Computed values

DFT-r2SCAN gives Ti2Ni6B (Fm-3m, cubic) an average volume per atom of 11 A^3/atom.
RPA@r2SCAN predicts that RuPtAl2 (Pmmm, orthorhombic) (P4/mmm order with 33% unlike pairs) has an energy difference ΔE with respect to the P4/mmm arrangement having 67% dissimilar-atom pairs of 34.01 meV atom⁻¹.
rVV10 gives C7H8S (P2_1, monoclinic) (+1.2% biaxial strain in the (010) plane) a strain-induced change in total energy of 0.074 meV atom⁻¹ and a direction-averaged in-plane stress σip (positive for tension) of 0.090 GPa.
Experimentally, C10H14FeN4O12 (P-1) has a = 5.036, b = 9.626, c = 8.128 Å (292 K, X-ray diffraction, on the paper's own axes). r2SCAN+rVV10 predicts that C10H14FeN4O12 (P-1, triclinic) (at 8 GPa) (remark: doubtful: two programs disagree under rVV10) has an a-axis length of 4.755 angstrom, a length of lattice vector b of 7.056 angstrom, a length of lattice vector c of 8.991 angstrom, a d_min(Fe–first shell) of 1.985 angstrom and a longest Fe–X distance (X = first-shell neighbor) of 2.082 angstrom.
DFT-HSE06 predicts that ordered Mg0.25Hg0.75S (R3m, rhombohedral) (+1% uniaxial strain along [1-100]) has a mean transverse normal strain of -0.354 %.
GW (G0W0@r2SCAN) predicts that CsH5P2O8 (P-1) (-1.5% biaxial strain in the (100) plane) has a calculated Eg of 9.0 eV.
DFT-r2SCAN gives TiW2Mo4Al (R3m, rhombohedral) (R3m order with 75% unlike pairs) a mass per unit volume of 10.99 g/cm^3, a nearest-neighbor distance averaged over all atoms of 2.693 angstrom, an a-axis length of 4.464 angstrom and a length of lattice vector c of 43.40 angstrom.
DFT-PBEsol gives SrCa4MgS6 (C2/m, monoclinic) (remark: doubtful) a me* of 0.41 m_e.
As measured, SiO2 (amorphous) has an electron mass of 0.5 m_e (film, tunnelling effective mass, thermally grown thin oxide, Fowler-Nordheim tunnelling). DFT-PBEsol predicts that β-quartz silicon dioxide (+1.6% uniaxial strain along [0001], other dimensions held) has a me* of 0.53 m_e.
SevenNet-0 (machine-learned potential) gives Ce2SnO (P4/nmm, tetragonal) (remark: without LO-TO splitting) a top zone-centre optical mode of 271 cm-1.
MACE-MPA-0 (machine-learned potential) gives LiZrNiIn (P-43m, cubic) a ΔEf of -0.2 eV/atom.
DFT-PBEsol gives InGeSb (P6_3mc, hexagonal) a density of states within about 0.2 eV of the Fermi energy of 0.407 states/eV per atom.